{"compound": "zeta-Fe2N-type divanadium carbide", "method": "HSE06+D3", "ΔE_f [eV atom⁻¹]": -0.61, "expt.": "V2C (phase not stated): formation enthalpy = -0.5096 eV/atom (298 K)"}
{"compound": "Ba2InSbSe5", "space_group": "Cmc2_1, orthorhombic", "system": "on the r2SCAN+rVV10 structure", "method": "G0W0 from r²SCAN, plus r²SCAN's shift by spin-orbit coupling", "theoretical E_g^dir [eV]": 2.24}
{"compound": "PbBi2S4", "space_group": "Pnma, orthorhombic", "method": "PBEsol", "lattice constant a [Å]": 11.650, "b-axis lattice constant [Å]": 4.050, "unit-cell edge length c [Å]": 14.459, "expt.": "a = 11.802, b = 4.076, c = 14.569 Å (diffraction, on the paper's own axes)"}
{"compound": "Ru2MnGe", "space_group": "Fm-3m", "method": "HSE06", "cell volume per atom [Å^3/atom]": 13.3}
{"compound": "matlockite-type strontium fluorochloride", "space_group": "P4/nmm, tetragonal", "method": "optB88-vdW", "elastic stiffness constant C33 [GPa]": 77.8, "elastic stiffness constant C44 [GPa]": 28.6, "elastic stiffness constant C66 [GPa]": 31.9, "expt.": "C33 = 76.8 GPa (ultrasonic and Brillouin scattering), C44 = 28.7 GPa (ultrasonic and Brillouin scattering), C66 = 31.5 GPa (ultrasonic and Brillouin scattering)"}
{"compound": "H-phase Ti2AlN", "method": "vdW-DF3-opt2", "ΔE_f [eV atom⁻¹]": -1.29}
{"compound": "marcasite-type FeSe2", "space_group": "Pnnm", "method": "r²SCAN0", "theoretical E_g^dir [eV]": 3.54}
{"compound": "cubic potassium zinc fluoride", "method": "LDA", "K_0 [GPa]": 96, "expt.": "bulk modulus = 80 GPa (adiabatic)"}
{"compound": "YCd4O(BO3)3", "space_group": "Cm, monoclinic", "method": "BEEF-vdW", "cell volume per atom [Å^3/atom]": 12.5, "expt.": "volume = 11.94 Å³/atom (293 K, diffraction)"}
{"compound": "omeiite (OsAs2)", "space_group": "Pnnm", "method": "r2SCAN", "cohesive energy [eV atom⁻¹]": 4.90}
{"compound": "pyrite-type rhodium diselenide", "method": "HSEsol", "spin moment at the Rh site [μ_B]": 0.00}
{"compound": "CuSe3Br", "space_group": "Pmna", "method": "revPBE", "remark": "it relaxed far from the starting structure", "elastic stiffness constant C33 [GPa]": 24.6, "elastic stiffness constant C44 [GPa]": 8.5, "elastic stiffness constant C66 [GPa]": 2.6}
{"compound": "EuAuSb", "space_group": "P6_3/mmc, hexagonal", "method": "r²SCAN+D4", "spin moment at the Eu site [μ_B]": 6.90}
{"compound": "pyrochlore silver antimonate", "system": "on the r2SCAN structure", "method": "HSE06", "theoretical band gap E_g [eV]": 2.10, "expt.": "band gap = 2.3 eV (powder, spectroscopic ellipsometry)"}
{"compound": "scheelite-type lead molybdate", "method": "BLYP", "remark": "the highest of several in any direction", "LO phonon frequency at Γ [cm^-1]": 847}
{"compound": "LiAl(PO4)(OH)", "space_group": "P-1", "method": "HSE06", "theoretical E_g^dir [eV]": 7.97}
{"compound": "half-Heusler MnPtSn", "space_group": "F-43m", "method": "AM05", "net magnetic moment μ [μB per atom]": 1.18, "expt.": "saturation moment per atom = 1.14 μB (C1b)"}
{"compound": "L21 Fe2VSn", "method": "PBE0", "cell volume per atom [Å^3/atom]": 14.2, "expt.": "volume = 13.23 Å³/atom (diffraction)"}
{"compound": "NaCrSi2O6", "space_group": "C2/c", "method": "r²SCAN0", "theoretical band gap E_g [eV]": 6.47}
{"compound": "alpha-tin selenide", "method": "HSEsol", "theoretical band gap E_g [eV]": 0.91, "expt.": "band gap = 0.9 eV (orthorhombic GeS type)"}
{"compound": "fluorite-type strontium chloride", "space_group": "Fm-3m, cubic", "method": "MACE-MPA-0 (a learned potential that was trained on PBE), at its own relaxed structure and not DFT's", "cell volume per atom [Å^3/atom]": 28.9, "expt.": "volume = 28.23 Å³/atom (diffraction)"}
{"compound": "orthorhombic silicon diselenide", "space_group": "Ibam, orthorhombic", "system": "on the r2SCAN+rVV10 structure", "method": "B3LYP", "remark": "it relaxed far from the starting structure", "theoretical band gap E_g [eV]": 2.98, "expt.": "SiSe2 (phase not stated): band gap = 2.4 eV"}
{"compound": "YAuGe", "space_group": "P63mc", "method": "MS2", "ΔE_f [eV atom⁻¹]": -0.90}
{"compound": "KF", "space_group": "Fm-3m", "method": "PBE0", "maximum phonon frequency at Γ with the non-analytical term correction [cm^-1]": 315, "LO phonon frequency at Γ [cm^-1]": 315, "expt.": "zone-centre LO phonon = 330 cm⁻¹"}
{"compound": "rock-salt SrTe", "space_group": "Fm-3m", "method": "HSE06", "lattice constant a [Å]": 6.699, "expt.": "a = 6.66 Å (cF8)"}
{"compound": "PrAlO3 (praseodymium aluminate)", "space_group": "R-3c, rhombohedral", "method": "vdW-DF2", "K_0 [GPa]": 173}
{"compound": "rock-salt TiC", "space_group": "Fm-3m", "method": "HSE06", "isotropic modulus of rigidity [GPa]": 207, "orientation-averaged Young's modulus [GPa]": 496, "orientation-averaged Poisson's ratio": 0.202, "elastic stiffness constant C11 [GPa]": 556, "elastic stiffness constant C12 [GPa]": 138, "elastic stiffness constant C13 [GPa]": 138, "expt.": "shear modulus = 186 GPa (single crystal, 298 K), Young's modulus = 450 GPa (fcc), Poisson's ratio = 0.19, C11 = 500 GPa, C12 = 113 GPa"}
{"compound": "La2S3", "space_group": "Pnma", "method": "revTPSS", "lattice constant a [Å]": 7.581, "b-axis lattice constant [Å]": 4.157, "unit-cell edge length c [Å]": 15.830, "expt.": "a = 7.66, b = 4.22, c = 15.95 Å (diffraction, on the paper's own axes)"}
{"compound": "LiMgVO4", "space_group": "Cmcm, orthorhombic", "method": "r²SCAN0", "ion-clamped dielectric constant": 3.18}
{"compound": "Yb2Ti2O7 (ytterbium titanate)", "space_group": "Fd-3m, cubic", "method": "PBE0", "lattice constant a [Å]": 10.001, "expt.": "a = 10.03 Å (pyrochlore)"}
{"compound": "defect chalcopyrite mercury gallium selenide", "method": "B3LYP", "ΔE_f [eV atom⁻¹]": -0.58}
{"compound": "zircon-type gadolinium vanadate", "method": "r2SCAN", "isotropic modulus of rigidity [GPa]": 48.7, "orientation-averaged Poisson's ratio": 0.337, "elastic stiffness constant C11 [GPa]": 240, "elastic stiffness constant C12 [GPa]": 45.3, "elastic stiffness constant C13 [GPa]": 85.2, "elastic stiffness constant C44 [GPa]": 46.1}